Calculated properties

Crystal & Space group & Case & Method & Remark & Result & experimental value \\
\hline
Ta2O5 & Cmmm & - & PBEsol & - & V/N 13.8 Å³/atom & Ta2O5 (Pmmm): volume = 12.73 Å³/atom (diffraction) \\
SnBiInSe4 & - & sheet & PBE & doubtful & valence band maximum below the vacuum level 5.70 eV & - \\
PtPd$_{2}$Ni & Pmm2, No. 25 & - & PET-OMat-S (machine-learned potential) & - & bulk modulus K 185 GPa & - \\
SnCuO$_{2}$ & P4/nmm, No. 129 & - & PBE+D3(BJ) & - & V/N 14.4 Å³/atom & - \\
MgTiO3 & P4mm & - & LDA & - & lowest Γ-point phonon frequency excluding acoustic modes (imaginary reported as negative) 75.50 cm⁻¹; direction-averaged optical dielectric constant 4.379; isotropically averaged refractive index n(λ → ∞) 2.092; birefringence Δn (n$_{e}$ − n$_{o}$) -0.058 & MgTiO3 (geikielite (hexagonal), R-3): refractive index = 2.19 (mean index) \\
In6GaAlN8 & Pm & -1.5% biaxial strain in the (001) plane, other dimensions held & PBE & - & energy relative to the unstrained structure 6.864 meV/atom; direction-averaged in-plane stress σ$_{ip}$ (positive for tension) -4.893 GPa & - \\
monoclinic hafnia & - & -2% [001] uniaxial strain & PET-MAD-S 1.6 (machine-learned potential) & - & V/N 11.4 Å³/atom & unstrained HfO2 (P21/c): volume = 11.53 Å³/atom (diffraction) \\
cubic STO & Pm$\bar{3}$m, No. 221 & +0.8% [110] uniaxial strain & PBE & - & V/N 12.3 Å³/atom & unstrained SrTiO3 (Pm-3m): volume = 11.85 Å³/atom (diffraction) \\
TiIn$_{2}$ & I4/mmm, No. 139 & - & r2SCAN & - & calculated band gap E$_{g}$ 0.00 eV & - \\
ZrTa$_{2}$C$_{3}$ & P$\bar{3}$m1, No. 164 & +1.6% [0001] uniaxial strain & r2SCAN & - & cell parameter a 3.194 Å; c-axis lattice parameter 7.997 Å; density ρ 11.49 g/cm³; mean nearest-neighbour (NN) spacing 2.256 Å; shortest Ta nearest-neighbour distance 2.235 Å; maximum distance from Ta to its first-shell neighbors 2.256 Å & - \\
MgZn3O4 & Cm & +1% uniaxial strain along [001] & rigid-ion Morse (force field) & - & V/N 11.8 Å³/atom & - \\
Mn$_{2}$TlSb$_{2}$ & Iba2, No. 45 & - & PBE & - & maximum local spin moment 3.520 μB & - \\
copper monosulfide & P4$_{2}$/mmc, No. 131 & +3% uniaxial deformation along [110], cell otherwise fixed & r2SCAN & - & electronic DOS in a window of about ±0.2 eV centered on the Fermi energy 0.396 states/eV per atom; mean Fermi speed 6.179 10⁵ m/s; energy relative to the unstrained structure 4.074 meV/atom; stress along the uniaxial loading direction (positive for tension) 2.385 GPa & - \\
rock-salt SiC & Fm-3m & +2% biaxial strain in the (001) plane & PET-MAD-S 1.6 (machine-learned potential) & - & energy relative to the unstrained structure 9.418 meV/atom; direction-averaged in-plane stress σ$_{ip}$ (positive for tension) 8.727 GPa & - \\
Pb$_{3}$ZrTi$_{2}$O$_{9}$ & P4mm, No. 99 & - & r2SCAN & doubtful: it relaxed to a cell whose proportions differ from the given one's by over 8% & m$_{e}$* 0.92 m_0 & - \\
ordered PdSi$_{0.25}$Ge$_{0.75}$ & R3, No. 146 & - & AM05 & doubtful: it includes the strain energy of another functional's geometry & enthalpy of formation -0.42 eV per atom & - \\
Ti$_{4}$Co$_{5}$Ni & P4/mmm, No. 123 & - & PBE & doubtful & net magnetization 0.37 Bohr magnetons per atom & - \\
NbAlN$_{2}$ & P$\bar{3}$m1, No. 164 & - & r2SCAN & doubtful & mean Fermi speed 4.594 10⁵ m/s & - \\
cubic CsPbBr3 & Pm-3m & at 2 GPa & revPBE & - & calculated min. direct gap 1.645 eV & - \\
FeRuCo$_{2}$Ni$_{2}$ & Pm, No. 6 & - & PBE & - & V/N 11.6 Å³/atom & - \\
tetragonal thallium monosulfide & I4/mcm, No. 140 & - & PBEsol & doubtful & direction-averaged optical dielectric constant 10.10; isotropically averaged refractive index n(λ → ∞) 3.177 & - \\
hexagonal molybdenum phosphide & - & - & PW91+SOC & - & electronic DOS in a window of about ±0.2 eV centered on the Fermi energy 0.392 states/eV per atom; mean Fermi speed 6.158 10⁵ m/s & - \\
LiCa$_{2}$Mg & Fm$\bar{3}$m, No. 225 & (001) in-plane biaxial strain of -1.5%, no out-of-plane cell relaxation & PBE & - & electronic DOS in a window of about ±0.2 eV centered on the Fermi energy 1.089 states/eV per atom; mean Fermi speed 4.332 10⁵ m/s; energy relative to the unstrained structure 2.195 meV/atom; direction-averaged in-plane stress σ$_{ip}$ (positive for tension) -0.695 GPa & - \\
In2GaAlO6 & P-6m2 & -1% biaxial strain in the (11-20) plane & PBEsol & - & energy relative to the unstrained structure 2.172 meV/atom; direction-averaged in-plane stress σ$_{ip}$ (positive for tension) -2.832 GPa & - \\
Ga2AlBN4 & P3m1 & - & rev-vdW-DF2 & - & V/N 9.3 Å³/atom & - \\
CuBiTeSe & Pmc2$_{1}$, No. 26 & (100) in-plane biaxial strain of +3% & revPBE & - & V/N 32.4 Å³/atom & - \\
HfPtS$_{2}$Se$_{2}$ & Pm, No. 6 & - & PET-OMat-S+D3(BJ) (machine-learned potential) & - & bulk modulus K 42 GPa & - \\
Sc$_{3}$NiB$_{2}$C$_{2}$ & C2/m, No. 12 & - & PBE & - & cell parameter a 5.726 Å; b-axis length 12.28 Å; c-axis lattice parameter 5.726 Å; β (conventional cell) 105.7 deg & - \\
CrTi$_{2}$HfN$_{4}$ & Pmmm, No. 47 & - & MACE-MPA-0 (machine-learned potential) & - & bulk modulus K 208 GPa & - \\
ordered Sc$_{0.5}$Al$_{0.5}$N & P3m1, No. 156 & - & PBE & - & V/N 12.6 Å³/atom & - \\
Lu$_{2}$GaAlS$_{5}$O & Cm, No. 8 & - & PBEsol & - & m$_{e}$* 0.32 m_0 & - \\
MgCu & P4mm & - & PBE+D3 & - & enthalpy of formation -0.04 eV per atom & - \\